DFT results

WAlO4 (Cmmm) (-2% biaxial strain parallel to (001)) was studied in r2SCAN-L, where its mean atomic volume equals 9.7 Å³/atom. In experiments on unstrained WAlO4 (C2/m), the volume is 9.78 Å³/atom (diffraction).

AgIr2CuAl4 (P4mm) was studied in PET-OMat-S (machine-learned potential), where its mean atomic volume equals 14.4 Å³/atom.

MgHfBi (P4/nmm) was studied in vdW-DF2, where its mean atomic volume equals 25.9 Å³/atom.

In4NAs2Sb (P3m1) was studied in BEEF-vdW, where its mean atomic volume equals 28.2 Å³/atom.

Within HISS+SOC, Ta2MoCN2 (Ama2) is found to have a mean atomic volume of 11.0 Å³/atom.

Within DFT-PBEsol, TaRhNiMn (I-4m2) (remark: not the ground state) is found to have a mean atomic volume of 13.2 Å³/atom.

NaCd2InSe3S (Cm) was studied in DFT (r2SCAN), where its mean atomic volume equals 28.7 Å³/atom.

Within DFT-PBEsol, BaCaN4 (C2) is found to have a mean atomic volume of 15.0 Å³/atom.

ordered Cd0.125Zn0.875S0.625Se0.375 (P3m1) was studied in DFT-PBEsol, where its mean atomic volume equals 21.0 Å³/atom.

MgSnO3 (P2_1/m) (+3% biaxial strain parallel to (001)) was studied in MACE-MPA-0+D3(BJ) (machine-learned potential), where its mean atomic volume equals 14.2 Å³/atom.

Within DFT (r2SCAN), Ca2Zn3Si (R-3m) is found to have a mean atomic volume of 19.0 Å³/atom.

Within hybrid DFT (HSE06), Ti (P6/mmm) (+0.75% [0001] uniaxial strain) is found to have a mean atomic volume of 17.0 Å³/atom. In experiments on unstrained Ti (P63/mmc), the volume is 17.64 Å³/atom (diffraction).

Within TM, HfPt2 (Fmmm) is found to have a mean atomic volume of 16.8 Å³/atom.

Ba2ZrTaO6 (P4/mmm) was studied in r2SCAN+D3(BJ), where its mean atomic volume equals 14.2 Å³/atom.

Within DFT (r2SCAN), ordered Ge0.625Si0.375 (Cm) (+1% biaxial strain parallel to (010)) is found to have a mean atomic volume of 22.0 Å³/atom.

GaNbO4 (I-4m2) was studied in DFT-PBEsol, where its mean atomic volume equals 12.2 Å³/atom. Measurements on GaNbO4 (C2) find a volume of 12.59 Å³/atom (diffraction).